Computed values

We ran GGA-PBEsol on the lithium calcium nitride LiCaN in Pnma, no. 62 (ε_biax = -1% in the (001) plane) and found that its static permittivity is 12.9. We ran DFT-LDA on ordered NbWS0.5Se3.5 in P3m1, no. 156 (under 4 GPa pressure) and found that its volume is 18.6 Å³/atom. We ran GGA-PBEsol on a sheet of WS2 (tungsten disulphide) and found that its computed smallest direct gap is 1.953 eV. We ran GGA-PBEsol on ordered GaP0.5As0.5 in Ima2, no. 46 and found that its density is 4.774 g/cm³, its mean distance to the nearest neighbour is 2.381 Å, its lattice constant a is 7.844 Å, its lattice constant b is 7.846 Å and its lattice constant c is 11.09 Å. When MoSnS3Se in P3m1, no. 156 is calculated with rVV10, the lattice constant a is 3.582 Å, the lattice constant c is 11.88 Å, the density is 4.904 g/cm³, the mean distance to the nearest neighbour is 2.560 Å, the shortest distance from S to its first shell of neighbours is 2.503 Å and the longest distance from S to its first shell of neighbours is 2.582 Å. We ran GGA-PBE on a sheet of VAsBr and found that its net moment is 0.33 μB/atom. When a sheet of ZnIn2S4 (indium zinc sulfide) (in-plane ε_xx = ε_yy = -1.2%) is calculated with GGA-PBE, the energy relative to the unstrained cell is 3.471 meV/atom and the mean in-plane stress, positive in tension is -2.146 N/m. When ordered BaZr0.5Ti0.5O3 in P4/mmm, no. 123 (-2% uniaxial strain parallel to [110]) is calculated with PET-MAD-S 1.6 (machine-learned potential), the energy relative to the unstrained cell is 4.443 meV/atom and the uniaxial stress, positive in tension is -5.215 GPa. When RuCoSi2 in P21 is calculated with rev-vdW-DF2 (remark: doubtful: it includes the strain energy of another functional's geometry), the energy of formation is -0.54 eV/atom. When hcp ruthenium metal (ε_biax = -1.5% in the (10-10) plane) is calculated with rSCAN, the density of states within about 0.2 eV of the Fermi level is 0.754 states/eV per atom and the mean Fermi velocity is 6.858 10⁵ m/s. We ran GGA-PBE on SiO2 (silicon dioxide) in I-4, no. 82 (ε_biax = +0.75% in the (110) plane) and found that its lattice constant c is 5.124 Å, its density is 1.979 g/cm³, its mean distance to the nearest neighbour is 1.624 Å, its shortest distance from O to its first shell of neighbours is 1.621 Å, its longest distance from O to its first shell of neighbours is 1.628 Å and its strain normal to the (110) plane is -0.102 %. When unstrained SiO2 (amorphous, fused quartz) is measured, the density is 2200 kg/m³ (298 K). When the rubidium copper bismuth chloride Rb2CuBiCl6 in P4/mmm, no. 123 is calculated with GGA-PBE, the density is 3.576 g/cm³, the mean distance to the nearest neighbour is 2.777 Å, the lattice constant a is 5.391 Å, the lattice constant c is 10.48 Å and the mean distance from the Cu site to its 6 nearest neighbours is 2.635 Å. When zinc-blende gallium(III) arsenide in F-43m, no. 216 (ε_biax = +1.5% in the (001) plane) is calculated with GFN1-xTB (tight binding) (remark: without LO-TO splitting), the top optical phonon is 208 cm-1. Measurements on unstrained GaAs (F-43m) find a highest zone-centre phonon of 267.5 cm⁻¹ (zone-centre TO phonon). We ran HSE on Mo3SnS5Se3 in P3m1 and found that its computed band gap is 0.48 eV. We ran r²SCAN on ordered Cd0.5Zn0.5S0.75Se0.25 in R3m, no. 160 ([0001] axis strained by +3%, remaining dimensions unchanged) and found that its hole mass (harmonic mean over directions) is 0.413 m_e, its energy relative to the unstrained cell is 7.241 meV/atom and its uniaxial stress, positive in tension is 3.523 GPa. We ran PET-OMAD-S (machine-learned potential) on Sn2GeSeTe2 in P-3m1, no. 164 (ε_biax = +1.6% in the (0001) plane) and found that its volume is 27.9 Å³/atom. We ran MACE-MPA-0 (machine-learned potential) on ordered AlAs0.5P0.5 in P-4m2, no. 115 (-0.5% uniaxial strain parallel to [110]) and found that its volume is 21.9 Å³/atom. When intermetallic LaPb3 in Pm-3m, no. 221 is calculated with PET-OMAD-S (machine-learned potential), the longitudinal speed of sound in a polycrystal is 2.291 km/s, the transverse speed of sound in a polycrystal is 0.902 km/s and the elastic Debye temperature is 98.51 K. We ran HSE06@PBE on InI3 in P21/c (+1.5% biaxial strain in the (001) plane) and found that its computed smallest direct gap is 3.057 eV. When Ti (titanium) in Fm-3m, no. 225 is calculated with GGA-PBE, the elastic constant C44 is 58.79 GPa. We ran GGA-PBEsol on Cs2InBiCl6 in P4/mmm (+1.5% shear strain between [110] and [001]) and found that its mean distance to the nearest neighbour is 2.928 Å, its shortest distance from Cl to its first shell of neighbours is 2.709 Å and its longest distance from Cl to its first shell of neighbours is 2.819 Å. When ZrLaNO2 in Pmma, no. 51 is calculated with GGA-PBEsol, the mean electron mass is 0.49 m_e. When ordered Co2Ge0.5Sn0.5 in P-6m2, no. 187 is calculated with GGA-PBE, the net moment is 0.39 μB/atom. When Pb2ZrTiO6 in R3m is calculated with GGA-PBEsol, the volume is 13.3 Å³/atom. When ThCr2Si2-type Co2BaAs2 is calculated with AM05, the net moment is 0.21 μB/atom. When ordered Si0.5Ge0.5 in Cm, no. 8 is calculated with GFN1-xTB (tight binding), the volume is 23.1 Å³/atom. When the titanium iridium silicide Ti3IrSi4 in Pm, no. 6 is calculated with GGA-PBE, the volume is 14.7 Å³/atom. When intermetallic MnPd in C2/m, no. 12 (under 3 GPa pressure) is calculated with SCAN, the density of states within about 0.4 eV of the Fermi level is 0.525 states/eV per atom and the largest spin moment on one atom is 3.917 μB. In the lab, MnPd (P4/mmm) at ambient pressure shows an ordered moment of 4.4 μB (for Mn, neutron diffraction). When the lithium tantalum vanadium oxide Li2TaVO6 in R3, no. 146 is calculated with WC, the computed band gap is 2.46 eV. We ran r²SCAN on ordered YTa0.5Nb0.5O4 in C2, no. 5 ([001] axis strained by +1.5%, remaining dimensions unchanged) and found that its computed band gap is 4.10 eV. We ran PBE+D3 on rock-salt strontium sulphide (ε_biax = +1.2% in the (110) plane) and found that its energy relative to the unstrained cell is 2.461 meV/atom and its mean in-plane stress, positive in tension is 1.169 GPa. We ran MACE-MPA-0 (machine-learned potential) on Pb2HfSnO6 in R3m and found that its volume is 14.5 Å³/atom.